Simulation summary

Within DFT-PBE, Mg₆SnZnSe₈ (C2/m, monoclinic) is found to have a V/N of 22 Å³/atom.
Within CHGNet 0.3.0 (machine-learned potential), ZnMn2Te4 (Fd-3m) (-1.5% biaxial strain in the (111) plane) is found to have a V/N of 28 Å³/atom.
simple cubic tin was studied in PET-MAD-S 1.6 (machine-learned potential), where its V/N equals 29 Å³/atom. In the lab, Sn (I41/amd) shows a volume of 27.06 Å³/atom (298 K, diffraction).
Within DFT-PBEsol, PbTi₂SnO₆ (P4/mmm, tetragonal) (at a pressure of 3 GPa) is found to have a V/N of 12 Å³/atom.
Within DFT-PBEsol, YSc₄GaN₆ (Cm, monoclinic) (under biaxial strain of +0.5% in the (100) plane) is found to have a V/N of 12 Å³/atom.
Within PET-OMat-S (machine-learned potential), HfWCN (P3m1, trigonal) is found to have a V/N of 11 Å³/atom.
TiNiAl₂ (I4/mmm, tetragonal) was studied in DFT-PBEsol (remark: doubtful), where its V/N equals 14 Å³/atom.
Within DFT-PBE, IrPtAl₂ (P4/mmm, tetragonal) is found to have a V/N of 14 Å³/atom.
Within DFT-PBE, Pb2ZrSnO6 (Cm) is found to have a V/N of 15 Å³/atom.
Within PBE+D3(BJ), CaMg (Imma, orthorhombic) is found to have a V/N of 31 Å³/atom.
Within PET-OMat-S (machine-learned potential), ordered Mg₀.₅Zn₀.₅S₀.₇₅Se₀.₂₅ (P1, triclinic) (P1-type order, 50% pairs of dissimilar atoms) is found to have a V/N of 23 Å³/atom.
Within PET-OMat-S (machine-learned potential), hexagonal LaH₃O₃ is found to have a V/N of 10 Å³/atom.
Within PET-OMat-S (machine-learned potential), Ga3PAs2 (Imm2) is found to have a V/N of 23 Å³/atom.
BaPbGe2O6 (P4/mmm) was studied in MACE-MPA-0 (machine-learned potential), where its V/N equals 12 Å³/atom.
B2 ScCu (Pm3̄m, cubic) was studied in DFT (LDA), where its V/N equals 16 Å³/atom. In experiments on it, the volume is 17.26 Å³/atom (diffraction).
Hf₆BSn₂ (P6̄2m, hexagonal) was studied in PET-OMat-S (machine-learned potential), where its V/N equals 20 Å³/atom.
Within PET-OMAD-S (machine-learned potential), TaSbO₅ (Cmmm, orthorhombic) (at a pressure of 10 GPa) is found to have a V/N of 17 Å³/atom.
high-pressure delta-vanadium pentoxide was studied in DFT (LDA), where its V/N equals 10 Å³/atom. When V2O5 (Pmmn) is measured, the volume is 12.65 Å³/atom (diffraction).
Within DFT-PBEsol, ordered Sn₀.₃₇₅Ge₀.₆₂₅ (P3m1, trigonal) is found to have a V/N of 27 Å³/atom.
Within DFT-PBEsol, CeAg₂Ge₂ (I4/mmm, tetragonal) is found to have a V/N of 20 Å³/atom. Experiment gives it a volume of 20.30 Å³/atom (diffraction).
Within DFT-r2SCAN, ordered SnSe₀.₅Te₀.₅ (R3̄m, rhombohedral) is found to have a V/N of 30 Å³/atom.
Within DFT-PBE, Pb2ZrTiO6 (I4mm) is found to have a V/N of 15 Å³/atom.
HfZrS4 (P-4m2) was studied in DFT-PBEsol, where its V/N equals 20 Å³/atom.
Within PET-OMat-S (machine-learned potential), diamond-cubic germanium (Fd3̄m, cubic) is found to have a V/N of 24 Å³/atom. Measurements on it find a volume of 22.64 Å³/atom (298 K, diffraction).